Compound, Symmetry, Case, Functional, Remark, Result, measured
CdHg₃Te₄, P4̄3m, "neutral vacant mercury site, 32-atom supercell, referenced to the pure elements", PET-OMat-S+D3(BJ) (machine-learned potential), -, ΔEf 1.2 eV, -
MoTe₂, P2₁/m, "isolated sheet, layer count 1", LDA, doubtful: it includes the strain energy of another functional's geometry, enthalpy of formation -0.2 eV per atom, -
CuPt-ordered InAlP2, R3m, -, PBEsol+D3(BJ), -, theoretical Eg^dir 1.764 eV, "Al0.5In0.5P (alloy, F-43m): smallest direct gap = 2.69 eV (film, 5 K)"
karrooite (MgTi₂O₅), Cmcm, -, MACE-MPA-0 (machine-learned potential), -, enthalpy of formation -3.2 eV per atom, "formation enthalpy = -2508 kJ/mol (powder, 298 K, quoted from thermochemical tables)"
alpha-MnTe, P63/mmc, "neutral N interstitial, 36-atom cell, Mn-rich", PBE, -, ΔEf 2.0 eV, -
Zr₂N, P4₂/mnm, "neutral oxygen interstitial, 24-atom host supercell, N-rich regime", MACE-MPA-0 (machine-learned potential), -, ΔEf -4.5 eV, -
rock-salt TiN, Fm-3m, -, PBEsol, -, lattice parameter along the a axis 4.210 Å; volumetric mass density 5.506 g/cm3; average distance from each atom to its closest neighbor 2.105 Å; minimum nearest-neighbour distance 2.105 Å, "a = 4.24 Å (fcc, bulk), density = 5.4 g/cm³ (cubic (fcc))"
NbAsP, C2/m, -, PET-OMAD-S (machine-learned potential), -, lowest optical phonon frequency at Γ (imaginary shown as negative) 137.8 cm⁻¹, -
tetragonal SiS2, I-42d, "(110) surface, 7.8 Å film", PBE, -, valence band maximum below the vacuum level 6.7 eV, -
(110) FeCoNi₂ surface, Pmmm, film thickness 8.0 Å, PW91, -, theoretical VBM–CBM gap 0.0 eV, -
corundum-type In2O3, R-3c, -, SevenNet-0 (machine-learned potential), -, enthalpy of formation -1.6 eV per atom, "formation enthalpy = -925.92 kJ/mol (α, 298 K)"
(110) Ru₃Ni surface, Cmc2₁, film thickness 9.0 Å, r2SCAN, doubtful: it includes the strain energy of another functional's geometry, surface energy σ 3.2 J m⁻², -
(110) RuNiAl₂ surface, P4/mmm, film thickness 6.3 Å, PBE, -, density of states within about 0.2 eV of the Fermi energy 0.484 states/eV per atom, -
GaAlB₂N₄, P3m1, "neutral aluminum-on-boron antisite defect (4-fold site), 32 atoms per supercell", SCAN, -, theoretical widest band gap in the vicinity of the Fermi level 3.886 eV; theoretical E_LUMO − E_HOMO 3.886 eV, -
(112̄0) RuRh surface, R3̄m, film thickness 6.7 Å, PET-OMat-S (machine-learned potential), -, surface energy σ 2.6 J m⁻², -
(001) bcc In surface, -, film thickness 11.2 Å, LDA+SOC, doubtful: it includes the strain energy of another functional's geometry, surface energy σ 0.6 J m⁻², In (I4/mmm): mean surface energy = 0.63 J/m² (generally measured just below melting point)